1. rhombohedral β-CuCNS: MS-PBEl theoretical maximum gap around the Fermi energy 2.431 eV, theoretical E_LUMO − E_HOMO 2.431 eV; vs lab value: band gap = 3.6 eV (beta, hexagonal (rhombohedral), powder, UV-visible absorption)